ordered Cd0.5Zn0.5Se [P3m1]; SCAN (remark: doubtful: it includes the strain energy of another functional's geometry); formation energy -0.71 eV atom⁻¹
HfSi2O6 [C222], at 5 GPa; PET-OMat-S (machine-learned potential); atomic volume 16.4 Å^3/atom
SrTiV2O8 [P-3m1], started as P-3m1; PBEsol; formation energy -2.72 eV atom⁻¹
Sn2GePb [I-42d]; rSCAN; calculated energy gap 0.00 eV
Zr2PtNi [Amm2]; r2SCAN; DOS near E_F (about ±0.2 eV) 0.518 states/eV per atom; mean Fermi velocity ⟨v_F⟩ 3.910 10⁵ m/s
Rb4F3Br [Pmmm]; r2SCAN (remark: doubtful); hole effective mass (harmonic mean over directions) 1.724 m_0
Pb5ZnSTe5 [P3m1]; r2SCAN; mass density 6.026 g/cm^3; mean nearest-neighbour distance 2.903 angstrom; cell parameter a 4.374 angstrom; lattice constant c 29.46 angstrom; ⟨d⟩ from the Pb site to its 4 NNs 3.137 angstrom
ZrTaNb6 [Amm2], strained +3.6% in shear between [001] and [010]; HISS; calculated energy gap 0.00 eV
NaBrF [I4/mmm]; r2SCAN; formation energy -1.91 eV atom⁻¹
V2GeO6 [C2/m], spin-polarized, FM; WC; near-E_F spin polarization 93.16 %; highest spin moment of any atom 0.820 μB
Hf2FeCo6 [C2/m], biaxially strained by +1% in the (010) plane; PBEsol+DMFT; largest long-lived d-shell local moment in the paramagnetic state 1.166 μB; highest instantaneous on-site magnetic moment of the d electrons 2.038 μB; quasiparticle mass renormalisation 1.954
C20H14S2 [P2_1/c]; PET-OMat-S+D3(BJ) (machine-learned potential) (remark: doubtful: it relaxed to a cell whose proportions differ from the given one's by over 8%); atomic volume 9.9 Å^3/atom; vs measured: volume = 10.11 Å³/atom (93 K, diffraction)